r²SCAN predicts that 3R-copper indium oxide (biaxially strained by +2.25% in the (11-20) plane) has a calculated band-gap energy of 0.47 eV.
PBE+SOC gives GaAlNAs (space group P3m1) (lattice parameters set to GaAlNP values) a density of states within about 0.2 eV of the Fermi energy of 0.086 states/eV per atom.
GGA-PBE predicts that alpha-manganese monotelluride (space group P6_3/mmc) (AFM stacking of FM (0001) layers) has a cell volume per atom of 23.5 Å³ per atom. Experiment gives MnTe (P63/mmc) a volume of 25.25 Å³/atom (diffraction).
MS2 gives a freestanding sheet of stannous sulfide (SnS) a calculated Eg^dir of 1.864 eV.
PET-OMat-S (machine-learned potential) predicts that D022 tantalum trialuminide (uniaxial strain ∥ [110]: -2%) (remark: without LO-TO splitting) has a maximum zone-center phonon frequency (no LO-TO splitting) of 381 1/cm.
SevenNet-0 (machine-learned potential) predicts that C7Si5 (space group Cm) (remark: without LO-TO splitting) has a maximum zone-center phonon frequency (no LO-TO splitting) of 1016 1/cm.
GGA-PBE gives MgGa2P2 (space group R-3m) a formation energy per atom of -0.40 eV atom⁻¹.
AM05 gives B2 TiPt (space group Pm-3m) a cell volume per atom of 15.4 Å³ per atom. As measured, it has a volume of 16.26 Å³/atom (diffraction).
GGA-PBE predicts that VNbN (space group P3m1) has a cell volume per atom of 12.3 Å³ per atom.
GGA-PBE predicts that delafossite AgTaN2 (space group R-3m) (+1% biaxial strain in the (0001) plane) has a calculated band-gap energy of 0.87 eV.
GGA-PBE gives TiNbRu2 (space group P4/mmm) a unit-cell parameter a of 3.091 Å, a c-axis length of 6.376 Å, a calculated density of 9.347 g/cm³, a mean nearest-neighbour (NN) spacing of 2.682 Å, a shortest bond length from Ru to its first coordination sphere of 2.658 Å and a maximum first-shell bond length around ruthenium of 3.350 Å.
PET-MAD-S 1.6 (machine-learned potential) gives Sb (space group Pm-3m) a cell volume per atom of 29.3 Å³ per atom. Measurements on it find a volume of 31.55 Å³/atom (diffraction).